Within r²SCAN, W2CoIr3 (P21/m) is found to have a bulk modulus of 326 GPa. NiAs-type PtPb was studied in LDA, where its bulk modulus equals 124 GPa. Within r²SCAN, Sc2TaSn2N2 (P-6m2) is found to have a bulk modulus of 139 GPa. Within r²SCAN, Zr3Ir (P4/mmm) is found to have a bulk modulus of 126 GPa. Within r²SCAN, YNi₄Ge (P6₂22, No. 180) is found to have a bulk modulus of 162 GPa. Ag₂Ta₃S₆ (P6₃/mmc, No. 194) was studied in r²SCAN, where its bulk modulus equals 90 GPa. HgCdP₄ (P2₁/c, No. 14) was studied in r2SCAN+rVV10, where its bulk modulus equals 63 GPa. Within r2SCAN+rVV10, 1T-vanadium diselenide is found to have a bulk modulus of 39 GPa. When VSe2 (P-3m1) is measured, the bulk modulus is 46.5 GPa (1T trigonal, 300 K, high-pressure powder x-ray diffraction). ScTi2N3 (I4/mmm) was studied in r²SCAN, where its bulk modulus equals 261 GPa. SrPbTe₂ (P4/mmm, No. 123) was studied in r2SCAN+rVV10, where its bulk modulus equals 41 GPa. Within r²SCAN, LiLa₂LuSi₂O₈F₂ (P2₁, No. 4) is found to have a bulk modulus of 109 GPa. Gd₂Bi₄O₉ (I4/m, No. 87) was studied in r²SCAN, where its bulk modulus equals 53 GPa. lithium hexafluoroantimonate (R3̄, No. 148) was studied in r²SCAN, where its bulk modulus equals 18 GPa. TiMnGe (P6̄2m, No. 189) was studied in r²SCAN, where its bulk modulus equals 114 GPa. Al₂Ti₄N₃ (P3̄m1, No. 164) was studied in r²SCAN, where its bulk modulus equals 184 GPa. neodymium orthoferrite (Pnma, No. 62) was studied in r2SCAN+U, where its bulk modulus equals 184 GPa.